Simulation summary

AgAlSSe (space group No. 160) was studied in DFT (LDA), where its lowest zone-center optical phonon frequency (negative if imaginary) equals 43.23 1/cm.
WReS2Se2 (space group Pm) was studied in PBE+D3(BJ), where its ρ_calc equals 8.814 g/cm3, its average distance from each atom to its closest neighbor equals 2.437 Å, its a equals 5.617 Å, its lattice constant b equals 3.153 Å, its lattice constant c equals 12.60 Å and its conventional-cell β equals 91.20 °.
Within rigid-ion Morse (force field), Li8SnO6 (space group No. 148) (+2% biaxial strain in the (10-10) plane) is found to have a volume per atom of 9.1 A^3/atom. In the lab, unstrained Li8SnO6 (R-3) shows a volume of 8.77 Å³/atom (diffraction).
Within SevenNet-0+D3(BJ) (machine-learned potential), Zr4N4SO (space group No. 8) is found to have a modulus of rigidity (Hill average) of 40.10 GPa, a Hill Young's modulus EH of 101.2 GPa, a Poisson's ratio (Voigt–Reuss–Hill average) of 0.262, a vL (polycrystal) of 5.072 km s⁻¹, a polycrystalline transverse sound velocity of 2.879 km s⁻¹ and an elastic-constant Debye temperature TD of 377.4 K.
Within SevenNet-0 (machine-learned potential), VCrMo2N4 (space group No. 164) (-1.2% biaxial strain in the (0001) plane) is found to have a volume per atom of 9.2 A^3/atom.
As2S3 (space group No. 166) was studied in GW (G0W0@PBE), where its theoretical bandgap equals 0.97 eV. Experimentally, As2S3 (amorphous) has an optical gap of 2.27 eV.
CdSnSe2 (space group P-4m2) was studied in MACE-MPA-0 (machine-learned potential) (remark: doubtful: the cell is unstable against strain in DFT), where its elastic stiffness constant C11 equals 34.67 GPa, its elastic stiffness constant C12 equals 24.31 GPa, its elastic stiffness constant C13 equals 27.56 GPa, its elastic stiffness constant C33 equals 35.92 GPa and its elastic stiffness constant C44 equals -28.55 GPa.
Within r2SCAN+rVV10, TiMo2WTe8 (space group No. 25) is found to have a near-Fermi-level density of states (DOS, window half-width ≈ 0.4 eV) of 0.343 states/eV per atom.
IrAg3 (space group No. 25) was studied in DFT (r2SCAN), where its theoretical bandgap equals 0.00 eV.
Within DFT-PBE, HfW4C5 (space group No. 187) (remark: doubtful: it includes the strain energy of another functional's geometry) is found to have a heat of formation of -0.17 eV/atom.
Within DFT (r2SCAN), Si4GeC3 (space group No. 215) (+1% uniaxial strain along [111]) is found to have a theoretical bandgap of 0.00 eV.
TaNbO5 (space group No. 11) was studied in PBE0@PBE, where its theoretical bandgap equals 4.35 eV.